crystal & symmetry & system & theory & remark & result & experiment \\
\hline
K2HSCl & P21/m & - & r²SCAN & - & density 1.841 g/cm³; mean distance to the nearest neighbour 2.291 Å; lattice constant a 6.453 Å; lattice constant b 4.713 Å; lattice constant c 8.765 Å; β of the conventional cell 96.73 ° & - \\
LiGaS₂ & P4̄m2 & - & TM & - & calculated band gap 2.53 eV & LiGaS2 (Pna21): band gap = 4.15 eV \\
B₂NP & R3m & - & GGA-PBEsol & without LO-TO splitting & top optical phonon 1071 cm⁻¹ & - \\
Rb₂MnCl₄Br₂ & I4/mmm & - & PET-OMat-S (machine-learned potential) & - & bulk modulus 11 GPa & - \\
CsGeO₆I & P312 & - & HSE & - & volume 16.8 Å³ per atom & - \\
MgGeAs2 & I-42d & - & HSE & - & volume 24.7 Å³ per atom & - \\
ZnSnBi2 & I-42d & - & r²SCAN & without LO-TO splitting & top optical phonon 170 cm⁻¹ & - \\
SnZrI₄Cl₂ & P1̄ & - & LDA & doubtful: it includes the strain energy of another functional's geometry & energy of mixing from SnZrCl6 and SnZrI6 in the R-3 structure 22.45 meV/atom & - \\
ordered Zn₀.₇₅Cd₀.₂₅S₀.₂₅Se₀.₅Te₀.₂₅ & P1 & +1.6% uniaxial strain along [001] & PET-MAD-S 1.6 (machine-learned potential) & - & volume 24.8 Å³ per atom & - \\
LaRu₂Ga₂B & P4/mmm & - & GGA-PBEsol & without LO-TO splitting & top optical phonon 571 cm⁻¹ & - \\
HfTa₃P₄ & Pm3̄m & - & HSE & without LO-TO splitting & top optical phonon 391 cm⁻¹ & - \\
Mg₄VSbAs₆ & Cm & - & r²SCAN & - & density 3.787 g/cm³; mean distance to the nearest neighbour 2.484 Å; lattice constant a 7.353 Å; lattice constant b 12.54 Å; lattice constant c 6.845 Å; β of the conventional cell 90.47 ° & - \\
Cu2SnGeTe4 & Fmm2 & on the lattice of Na2SnGeTe4 & GGA-PBEsol & - & mean distance to the nearest neighbour 2.688 Å; mean distance from the Cu site to its 4 nearest neighbours 2.794 Å & - \\
GaAlN2 & P4/mmm & +3% uniaxial strain along [100] & GGA-PBEsol & - & lowest optical phonon at the zone centre (negative if imaginary) 201.3 cm⁻¹; mean electronic relative permittivity 6.663; mean lattice thermal conductivity at 300 K 17.18 W/(m K); lattice thermal conductivity across the c axis at 300 K 17.26 W/(m K); lattice thermal conductivity along the c axis at 300 K 17.02 W/(m K); mean lattice thermal conductivity at 300 K with a single isotope of each element 17.26 W/(m K) & Al0.5Ga0.5N (alloy, P63mc): electronic permittivity = 4.4 (film, in the basal plane, infrared ellipsometry) \\
Ta3CrMo2Co3Pt3 & P-1 & - & PET-OMat-S (machine-learned potential) & - & energy of formation -0.28 eV per atom & - \\
Be2Zn2TeSe3 & Pm & - & r²SCAN & - & static permittivity 8.9 & - \\